DFT results

[GGA-PBEsol] LaPdAuSn2 (P4/nmm), +1.5% uniaxial strain along [110]: volume = 22.9 Å³/atom
[optPBE-vdW] cubic HgAgCr₄Se₈ (F4̄3m): volume = 22.8 Å³/atom
[SOGGA] orthorhombic ordered PbSn₂Mg₀.₅Cd₀.₅Te₄ (Fmmm): volume = 30.0 Å³/atom
[r²SCAN] beta-SnS (Cmcm), ε_biax = +3% in the (001) plane: volume = 25.8 Å³/atom [lab value: unstrained SnS (Pnma): volume 24.19 Å³/atom (diffraction)]
[r2SCAN+rVV10] orthorhombic Co₆TaHf₂Sc₃ (Cmmm): volume = 15.4 Å³/atom
[PET-OMAD-S (machine-learned potential)] Li2HgSiSe4 (C2): volume = 23.9 Å³/atom
[HSE] Cs2Cu2HfSe4 (P2), C222 order with 100% unlike pairs: volume = 29.3 Å³/atom
[CHGNet 0.3.0 (machine-learned potential)] MgCuZn2O4 (I-42m), at 2 GPa: volume = 12.0 Å³/atom